Simulation summary

Compound  Space group  Case  Method  Remark  Result  experiment
PdTe2  P-3m1  (10-10) surface, 17.5 Å film  DFT (PBE)  -  density of states N(E) averaged over approximately EF ± 0.2 eV 0.441 states/eV per atom  -
ThWB₄  Cmmm, orthorhombic  (010) slab, slab thickness = 14.4 Å  r2SCAN meta-GGA  -  electron work function 3.1 eV  -
W₂Se₃Te  P3m1, trigonal  vanadium on the W site (next to 3 Se and 3 Te), 1 out of 8  vdW-DF-C09  doubtful: the moment doesn't fit the electron count, so bands are partly filled on this k-mesh  net μ_spin per cell 0.625 μB; maximum local spin moment 0.296 μB  -
PdAuAg₆  P4/mmm, tetragonal  neutral antisite Pd on the Au sublattice, 32 atoms/cell  WC  -  density of states N(E) averaged over approximately EF ± 0.4 eV 0.261 states/eV per atom  -
Al8N2As4SbP  Fmm2  -  TPSS  -  electron effective mass 0.14 m0  -
Au  Fm-3m  (111) surface, 7.0 Å film  DFT-LDA  doubtful  density of states N(E) averaged over approximately EF ± 0.2 eV 0.314 states/eV per atom  -
Cu3Sn  Pmmn  (100) surface, 6.5 Å film  DFT (PBE)  -  mean nearest-neighbour distance 2.650 Å; film thickness (nucleus to nucleus) 4.830 Å; smallest interatomic separation 2.562 Å  -
Si₆C₅Ge  P31m, trigonal  neutral C-site vacancy (site 2 of 2), pure-element reservoirs, 36-atom supercell  r2SCAN meta-GGA  doubtful  E_f 3.6 eV  -
TiAl  C2/m, monoclinic  vanadium on the Ti site, 1 out of 18  r2SCAN meta-GGA  -  cell length a 10.04 Å; unit-cell parameter b 2.938 Å; lattice parameter c 4.754 Å; mean dopant-site bond length (CN = 12) 2.811 Å; relative variation of the volume per atom -0.696 %  -
BiNbC2  R3m  sheet, 1 layer  PBE+D3(BJ)  doubtful  IP 5.8 eV  -
Sb₄Se₃Te₃  P1̄, triclinic  2D sheet, 1-layer slab  PBE+D3(BJ)  -  enthalpy of formation -0.1 eV atom⁻¹  -
Ag₂PdSn  P3m1, trigonal  (112̄0) slab, slab thickness = 4.6 Å  r2SCAN meta-GGA  doubtful: it includes the strain energy of another functional's geometry  surface energy γ 0.8 J/m2  -
GaAlAs₂  -  film with its surfaces parallel to the (112̄0) planes, approximately 8 Å thick, {110} in cubic notation, with antimony replacing the outermost arsenic  DFT (PBE)  -  electron affinity χ 3.9 eV  -
Ba₂OS  R3̄m, rhombohedral  (112̄0) slab, slab thickness = 8.3 Å  PBE+D3(BJ)  -  surface energy γ 0.7 J/m2  -
hcp Ni  P63/mmc  -  ADP (force field)  -  volume 11 Å^3/atom  Ni (Fm-3m): volume 10.94 Å³/atom (diffraction)
WMoSi₄  Cmmm, orthorhombic  -  PET-MAD-S 1.6 (machine-learned potential)  -  lowest optical-branch frequency at the BZ center (negative for an imaginary mode) 196.2 cm^-1  -